Computed values

- rhombohedral FeCr$_{3}$S$_{6}$ in R3: DFT-PBEsol ρ 4.10 g/cm^3, density of states at the Fermi level 0.18 per eV per atom
- tetragonal ZnMnS$_{2}$ in P$\bar{4}$m2: DFT (r2SCAN) cell volume per atom 20.4 Å³ per atom
- tetragonal ScTi$_{2}$AlGe in P4/nmm: DFT-PBE cell volume per atom 17.7 Å³ per atom
- monoclinic manganese(II) arsenate in C2/m: r2SCAN+U max. atomic moment 4.30 Bohr magnetons, net magnetization 0.00 T, lowest energy among non-FM spin configurations, referenced to FM -44 meV per magnetic atom
- rhombohedral Ca$_{3}$ZnMnO$_{6}$ in R$\bar{3}$c: r2SCAN+U max. atomic moment 2.58 Bohr magnetons, net magnetization 0.00 T, lowest energy among non-FM spin configurations, referenced to FM -6 meV per magnetic atom [experimental value: ordered moment 2.43 μB (for Mn, neutron powder diffraction)]
- Tl2ZnSiSe4 in I-42m: HSEsol formation energy -0.59 eV atom⁻¹
- orthorhombic Li$_{4}$PtAs$_{2}$ in Pnnm: DFT (r2SCAN) formation energy -0.60 eV atom⁻¹
- orthorhombic LaIrSe$_{3}$ in Pnma: hybrid DFT (HSE06) computed energy gap 1.02 eV